| crystal | symmetry | system | theory | remark | result | experimental value |
|---|---|---|---|---|---|---|
| fluorite-type AuAl2 (111) surface | - | 3.5-Å-thick slab | MS2 | - | theoretical band gap 0.00 eV | bulk AuAl2 (Fm-3m): band gap = 0 eV (a metal, no gap) |
| TiTaC2 (11-20) surface | R-3m, #166 | 9.3-Å-thick slab | WC | doubtful: it includes the strain energy of another functional's geometry | surface energy 3.97 J/m² | - |
| NaBiS2 | R-3m | (11-20) surface, 4.0 Å film | PBE+D3 | - | electron affinity 2.38 eV | - |
| C54 TiSi2 (010) surface | Fddd, #70 | 4.1-Å-thick slab | MACE-MPA-0 (machine-learned potential) | - | surface energy 1.99 J/m² | - |
| WMoS2Se2 | Pm, #6 | - | SevenNet-l3i5+D3(BJ) (machine-learned potential) | - | formation energy -0.80 eV per atom | - |
| C14 CaMg2 | - | Hf at the Ca position (HfCa), 1 out of 12 | PW91 | - | density of states within about 0.4 eV of the Fermi level 0.707 states/eV per atom | - |
| MgSnN2 | R3m | (11-20) surface, 5.1 Å film | hybrid DFT (HSE06) | - | electron affinity 4.60 eV | - |
| CsBe2BO3F2 | R32, #155 | - | HSE06@PBE | - | theoretical widest gap near the Fermi level 7.911 eV; theoretical gap between filled and empty levels 7.911 eV | optical gap = 8.23 eV (UV absorption edge) |